First-principles data

compound  space group  case  method  remark  result  experimental value
Ni6BSn2  Fm-3m  -  optB86b-vdW  -  density of states within about 0.4 eV of the Fermi level 0.585 states/eV per atom  -
ScGdO3  P2_1/m  -  DFT-PBEsol  without LO-TO splitting  highest zone-center phonon frequency 618 cm⁻¹  ScGdO3 (Pnma): highest zone-centre phonon = 669 cm⁻¹ (single crystal, polarized Raman scattering at room temperature)
AuCaAs  P-6m2  -  DFT-PBEsol  -  elastic Debye temperature 224.0 K  -
AgCuAl2S4  I-42m  (100) surface, 13.3 Å film  DFT-PBEsol  -  surface energy 1.21 J/m²  -